Simulation summary

| formula | symmetry | case | method | remark | result | lab value |
|---|---|---|---|---|---|---|
| tetragonal intermetallic BaCa4Cd | P4/mmm, tetragonal | +3% biaxial strain in the (001) plane | MS-B86bl | doubtful | elastic strain energy 6.427 meV per atom | - |
| CuC2NH2Br | P-1 | -2.4% biaxial strain in the (010) plane | r²SCAN+D3(BJ) | - | V/N 13.1 Å3/atom | unstrained CuC2NH2Br (P-1): volume 13.89 Å³/atom (120 K, diffraction) |